MS2 run on Ta2O5 (Cmmm, #65) finished: computed widest gap near the Fermi level = 2.352 eV, computed gap between filled and empty levels = 2.352 eV; vs measured: Ta2O5 (phase not stated): band gap 3.85 eV (crystalline)
HSE06 run on CdSiP2 chalcopyrite finished: computed widest gap near the Fermi level = 2.007 eV, computed gap between filled and empty levels = 2.007 eV; vs measured: band gap 2.2 eV (chalcopyrite, 298 K)
HSE06 run on Sb2SeTe2 (Pnma, #62), neutral antisite Sb on the Se sublattice (Sb_Se), calculated in a cell of 40 atoms (remark: doubtful) finished: computed widest gap near the Fermi level = 0.471 eV, computed gap between filled and empty levels = 0.471 eV, net spin moment of the cell = 1 μB; vs measured: undoped Sb2SeTe2 (alloy, R-3m): band gap 0.24 eV (300 K, infrared transmission)
DD-r²SCANH run on LiNbO3-type ZnGeO3 (R3c, #161), Zn-site Co (Co_Zn), 1 of 8 replaced finished: computed widest gap near the Fermi level = 3.874 eV, computed gap between filled and empty levels = 3.874 eV, net spin moment of the cell = 3 μB, largest spin moment on one atom = 2.683 μB
HSE06 run on Li4RuH6 (R-3c) finished: computed widest gap near the Fermi level = 3.864 eV, computed gap between filled and empty levels = 3.864 eV
HISS run on OsClBr3 (Cc, #9), Os-site Nb (Nb_Os), 1 of 6 replaced finished: computed widest gap near the Fermi level = 1.635 eV, computed gap between filled and empty levels = 1.635 eV, net spin moment of the cell = 9 μB, largest spin moment on one atom = 1.368 μB
LDA run on In4Al4P7As (Pm, #6), In-site Ge (Ge_In) (site 3 of 4), 1 of 8 replaced finished: computed widest gap near the Fermi level = 0.450 eV, computed gap between filled and empty levels = 0.000 eV
PBE0 run on Cd6SeTe5 (R3, #146), Cd-site Cu (Cu_Cd) (site 4 of 4), 1 of 12 replaced (remark: doubtful: a missing or small moment may come from starting with too little spin, or none) finished: computed widest gap near the Fermi level = 1.268 eV, net spin moment of the cell = 0.000 μB, largest spin moment on one atom = 0.000 μB
HSE06 run on RbMg4Bi3 (P4/mmm, #123), neutral interstitial Mg (Mg_i), calculated in a cell of 32 atoms finished: computed widest gap near the Fermi level = 0.407 eV, computed gap between filled and empty levels = 0.000 eV
HSE03 run on Ag2HgSnSTe3 (Cm), Ge substituting for Sn, 1 in 4 finished: computed widest gap near the Fermi level = 0.307 eV, computed gap between filled and empty levels = 0.307 eV
MS0 run on zircon ScVO4 finished: computed widest gap near the Fermi level = 3.110 eV, computed gap between filled and empty levels = 3.110 eV; vs measured: optical gap 3.49 eV (77 K, lowest band of the luminescence excitation spectrum)
r²SCAN+D3(BJ)-ATM run on NaLa2C3O9F (P-6m2, #187), C-site Si (Si_C) (site 1 of 2), 1 of 9 replaced finished: computed widest gap near the Fermi level = 4.452 eV, computed gap between filled and empty levels = 4.452 eV
r²SCANh run on Cs2WO2F4 (C2/m, #12) finished: computed widest gap near the Fermi level = 3.776 eV, computed gap between filled and empty levels = 3.776 eV
LDA run on 3R-AgGaO2 finished: computed widest gap near the Fermi level = 0.641 eV, computed gap between filled and empty levels = 0.641 eV; vs measured: band gap 2.38 eV (α, delafossite)
r²SCAN0 run on Al8PAs5Sb2 (Pm), neutral P-on-As antisite (site 5 of 5), 48-atom cell finished: computed widest gap near the Fermi level = 2.402 eV, computed gap between filled and empty levels = 2.402 eV
r²SCAN+D3(BJ) run on Mg2C (Fm-3m), W substituting for Mg, 1 in 32 (remark: doubtful: the moment doesn't fit the electron count, so bands are partly filled on this k-mesh) finished: computed widest gap near the Fermi level = 0.946 eV, computed gap between filled and empty levels = 0.000 eV
HSE06 run on In5Ga2As7 (R3m, #160) finished: computed widest gap near the Fermi level = 0.395 eV, computed gap between filled and empty levels = 0.395 eV
HSE06 run on Mg3Pb3P2TeO14 (P321, #150), P-site Ge (Ge_P), 1 of 4 replaced (remark: doubtful: a hybrid seldom loses a moment, so this one has probably kept a false state from its start) finished: computed widest gap near the Fermi level = 4.562 eV, computed gap between filled and empty levels = 0.000 eV, net spin moment of the cell = 0.000 μB, largest spin moment on one atom = 0.000 μB; vs measured: undoped Mg3Pb3P2TeO14 (trigonal, P321): band gap 4.96 eV
PBEsol run on zircon (ZrSiO4), Zr-site Mo (Mo_Zr), 1 of 6 replaced finished: computed widest gap near the Fermi level = 1.951 eV, computed gap between filled and empty levels = 0.000 eV; vs measured: undoped ZrSiO4 (body-centred tetragonal, I41/amd): band gap 6.5 eV (approximate experimental value)
HSE06 run on Sc2S3, S-site F (F_S) (3-fold site) in a sheet, 1 of 21 replaced finished: computed widest gap near the Fermi level = 2.904 eV, computed gap between filled and empty levels = 0.000 eV
PBEsol run on CdAl4As4S (R3m, #160), Al-site Zn (Zn_Al) (site 3 of 4), 1 of 16 replaced (remark: doubtful: the moment doesn't fit the electron count, so bands are partly filled on this k-mesh) finished: computed widest gap near the Fermi level = 1.141 eV, computed gap between filled and empty levels = 0.000 eV
M08-SO run on SrFeO2Cl (C2/m) (remark: not the ground state) finished: computed widest gap near the Fermi level = 6.915 eV, computed gap between filled and empty levels = 6.915 eV, largest spin moment on one atom = 4.315 μB
DD-RSH-CAM run on In2Ga2SnO8 (C2/m, #12), neutral vacancy on the O sublattice (V_O) (next to 1 In and 2 Sn), calculated in a cell of 39 atoms finished: computed widest gap near the Fermi level = 3.612 eV, computed gap between filled and empty levels = 3.612 eV
GW (G₀W₀@r²SCAN) run on Ge3Si3N8 (R3, #146), Ge-site Bi (Bi_Ge), 1 of 6 replaced finished: computed widest gap near the Fermi level = 1.177 eV, computed gap between filled and empty levels = 1.155 eV